ZnAg₂SiS₂Se₂ in C2
functional: r²SCAN
mean atomic volume: 22.3 A^3/atom

Pd₂ZrSr in P4/mmm
functional: GGA-PBEsol
intrinsic resistivity at 300 K: 18.7 micro-ohm cm

BF₂ in P2₁/c, pressure: 2 GPa
functional: r²SCAN+D3(BJ)
lowest optical-branch frequency at the BZ center (negative for an imaginary mode): 41.64 cm⁻¹

CSi₃ in Cm
functional: PET-MAD-S 1.6 (machine-learned potential)
lowest optical-branch frequency at the BZ center (negative for an imaginary mode): 153.1 cm⁻¹

Ca₂SrTeO₆ in R3̄
functional: GGA-PBEsol
electron effective mass: 0.50 m_e

Ga₃AlP₂Sb₂ in C2, -2% (100) biaxial strain
functional: CAM-B3LYP
theoretical electronic band gap: 4.07 eV

Pt₂HfS₄Se₂ in P3̄m1
functional: r²SCAN+rVV10
formation energy per atom: -0.93 eV atom⁻¹

D019 InNi₃, under uniaxial strain of -1.6% in the [11̄00] direction
functional: WC
D(E) averaged from about 0.2 eV below to about 0.2 eV above EF: 1.111 states/eV per atom
degree of spin polarisation around EF: -40.33 %
highest spin moment of any atom: 0.197 μB

copper germanium sulphide (Cu₂GeS₃) in Imm2, in the Cu₂GeSe₃ lattice
functional: HISS
remark: doubtful
theoretical minimum vertical band gap: 0.586 eV
measured: unstrained Cu2GeS3 (Cc): band gap = 1.59 eV (exciton photoluminescence)

Hf3ZrSn2 in P-4m2
functional: SCAN+rVV10
theoretical electronic band gap: 0.00 eV

PbB2HfO6 in R-3
functional: MS-B86bl
formation energy per atom: -2.43 eV atom⁻¹

AlZn₂Au in I4̄m2, in the CuZn₂Al lattice
functional: r²SCAN+SOC
D(E) averaged from about 0.2 eV below to about 0.2 eV above EF: 0.295 states/eV per atom
mean carrier speed at the Fermi energy: 9.573 10⁵ m/s